Calculated properties

compound & space group & case & theory & remark & atomic volume [Å3/atom] & lab value \\
\hline
ordered Mg$_{0.25}$Cd$_{0.25}$Zn$_{0.5}$O & R3m, No. 160 & - & r²SCAN & - & 12.8 & - \\
Ti$_4$PtLi & P4/mmm, No. 123 & -0.8% (110) biaxial strain & GGA-PBEsol & - & 16.1 & - \\
Cs$_2$TlInBr$_4$ & P2/m, No. 10 & - & MACE-MPA-0 (machine-learned potential) & - & 43.7 & - \\
BaCu$_2$S$_2$ & I4$_1$/amd, No. 141 & - & r2SCAN+D3(BJ) & - & 24.4 & BaCu2S2 (Pnma): volume = 19.51 Å³/atom (diffraction) \\
Ba4Ge3O10 & I4/mmm & - & rigid-ion Morse (force field) & - & 13.1 & - \\
ordered Mg$_{0.25}$Cd$_{0.75}$S$_{0.5}$Te$_{0.5}$ & P3m1, No. 156 & - & r²SCAN & - & 29.6 & - \\
Ag$_2$MgSnS$_3$Se & Cm, No. 8 & - & r2SCAN0 & - & 24.5 & - \\
BaMg$_2$Cu$_2$ & I4/mmm, No. 139 & -1.5% uniaxial deformation along [001] & DFT-LDA & - & 21.7 & - \\
Zr$_2$AgGa & P4/mmm, No. 123 & - & GGA-PBEsol & - & 18.5 & - \\
Au2Cu3AgIn2 & C222 & - & r²SCAN & - & 16.2 & - \\
Ag$_2$LiSb & P6$_3$/mmc, No. 194 & - & r2SCAN+D3(BJ) & - & 19.7 & - \\
hexagonal zinc telluride & P6$_3$mc, No. 186 & +1% (11$\bar{2}$0) biaxial strain & HSE & - & 29.4 & unstrained ZnTe (P63mc): volume = 27.59 Å³/atom (diffraction) \\
ZnAgRhH$_6$ & F$\bar{4}$3m, No. 216 & - & GGA-PBEsol & - & 7.9 & - \\
NaAgHgGeSSe$_3$ & P1, No. 1 & -1% (010) biaxial strain & GGA-PBEsol & - & 25.6 & - \\
In$_2$Al$_4$P$_3$Sb$_3$ & P3m1, No. 156 & -2% (11$\bar{2}$0) biaxial strain & MACE-MPA-0 (machine-learned potential) & - & 26.1 & - \\
MgTiPtPd & F$\bar{4}$3m, No. 216 & - & r2SCAN+SOC & - & 15.5 & - \\
B19 TiAu martensite & - & - & MACE-MPA-0 (machine-learned potential) & - & 17.0 & TiAu (Pm-3m): volume = 17.23 Å³/atom (diffraction) \\
ordered ThNBr$_{0.25}$Cl$_{0.75}$ & I4mm, No. 107 & - & r2SCAN+SOC & - & 20.0 & - \\
MgSnSbBi & R3m & - & GGA-PBEsol & - & 35.5 & - \\
Sr$_2$WAlO$_6$ & Fm$\bar{3}$m, No. 225 & - & r²SCAN & - & 11.6 & - \\
MgZn$_2$S$_3$ & P3m1, No. 156 & -0.5% (0001) biaxial strain & DFT-LDA & - & 19.5 & - \\
SrCu$_2$GaSn & Imm2, No. 44 & - & PET-MAD-S 1.6 (machine-learned potential) & - & 20.3 & - \\
Ca4Te3O & Pm-3m & - & r²SCAN & - & 29.0 & - \\
Ba$_3$Ti$_2$Te$_6$ & I4/mmm, No. 139 & - & GGA-PBEsol & - & 34.6 & - \\
SrCo$_3$Al$_2$ & P6/mmm, No. 191 & - & GGA-PBEsol & - & 15.3 & - \\
pentalithium gallate (Li$_5$GaO$_4$) & P2/m, No. 10 & - & TPSS & - & 8.4 & Li5GaO4 (Pbca): volume = 9.60 Å³/atom (diffraction) \\
TaFeRh$_2$ & P4/mmm, No. 123 & - & HISS & doubtful: it relaxed to a cell whose proportions differ from the given one's by over 8% & 14.3 & - \\
LiRh$_2$Ga & Fm$\bar{3}$m, No. 225 & - & HSE & - & 12.7 & - \\
HfTiP & P4/nmm, No. 129 & - & r2SCAN+SOC & - & 16.0 & - \\
silver aluminum ditelluride (AgAlTe$_2$) & P$\bar{4}$m2, No. 115 & - & mBEEF & - & 30.4 & AgAlTe2 (I-42d): volume = 29.31 Å³/atom (diffraction) \\
SrLaCo$_2$N$_2$ & P$\bar{4}$m2, No. 115 & - & GGA-PBEsol & - & 15.9 & - \\
PdNi$_2$AgSn$_2$ & Cmmm, No. 65 & - & HSE & - & 17.9 & - \\